Computed values

compound, space group, functional, remark, formation energy from the elements [eV atom⁻¹], experimental value
trigonal ZnCdO2, "P3m1, no. 156", PBE, -, -1.16, -
hexagonal CdKCO3F, "P-6m2, no. 187", PW91, doubtful: it includes the strain energy of another functional's geometry, -1.77, -
2H-WS2, P63/mmc, LDA, -, -1.05, "formation enthalpy = -259.4 kJ/mol, or -0.8962 eV/atom (thermochemical tables)"
rhombohedral ZrSiC2, "R3m, no. 160", PET-OMAD-S (machine-learned potential), -, 0.04, -
BaSrHf2O6, P4/mmm, PBE, -, -3.38, -
orthorhombic NbTi2Ba3O9, "Cmmm, no. 65", optB88-vdW, doubtful: it includes the strain energy of another functional's geometry, -3.37, -
trigonal Nb2TiCN2, "P3m1, no. 156", PBEsol, -, -1.22, -
Sn3Si5, R3m, MACE-MPA-0 (machine-learned potential), -, 0.14, -
orthorhombic Ga2PAs, "Pmn2_1, no. 31", PBEsol, -, -0.35, -
hexagonal Al4N3P, "P-6m2, no. 187", LDA, doubtful: it includes the strain energy of another functional's geometry, -0.23, -
trigonal In2GaN3, "P3m1, no. 156", MACE-MPA-0 (machine-learned potential), -, -0.10, -
monoclinic CoFeB2, "P2_1/m, no. 11", PBE, doubtful: it includes the strain energy of another functional's geometry, -0.34, -